formula	space group	case	method	remark	result	experiment
MgCd2ZnS4	P3m1	+1.5% biaxial strain in the (0001) plane	GGA-PBEsol	-	cell volume per atom 23 Å³ per atom	-
trigonal HfTi2N3	P-3m1	-	PET-OMAD-S (machine-learned potential)	-	enthalpy of formation -1.9 eV atom⁻¹	-
trigonal LiPtFeF6	P-31c	-	PBE+U	-	maximum local spin moment 4.340 μ_B	-
norsethite BaMgC2O6	R-3m	+0.75% biaxial strain parallel to (10-10)	RPBE	-	computed lowest direct band-gap energy E_dir 4.266 eV	-
beta-quartz GeO2	P6222	-	HSE06@PBE	-	computed energy band gap 4.8 eV	GeO2 (rutile, P42/mnm): band gap 4.6 eV (single crystal, spectroscopic ellipsometry)
trigonal In3GaSe2S2	P3m1	-	PBE+D3(BJ)	-	enthalpy of formation -0.5 eV atom⁻¹	-
1:2 ordered perovskite Ba3MgNb2O9	-	pressure: 5 GPa	GLLB-SC	-	computed energy band gap 5.3 eV	-
VTe2	-	2D slab	r²SCAN	doubtful	mean density of states in a window of roughly ±0.2 eV centred on EF 0.600 states/eV per atom; spin polarisation in the vicinity of the Fermi level 74.54 %	-
trigonal CdGe2I6	P-3m1	+1.5% [11-20]/[1-100] shear strain	rev-vdW-DF2	-	reciprocal of the direction-averaged inverse hole effective mass 1.068 m_0; strain energy 0.358 meV/atom; shear stress component 0.203 GPa	-
BiSbTe3	Cm	Cm order with 48% unlike pairs	LAK	doubtful: it includes the strain energy of another functional's geometry	energy measured from that of the Cm ordering with an unlike-pair fraction of 41% 1.145 meV/atom	-
LaBN2	P-1	-1.5% biaxial strain in the (010) plane	GGA-PBEsol	-	strain energy 4.674 meV/atom; average of the two in-plane principal stresses (tension taken as positive) -3.955 GPa	-
orthorhombic Co2TiWO8	Amm2	-	GGA-PBE	not the ground state	net magnetization 0.7 μB per atom	-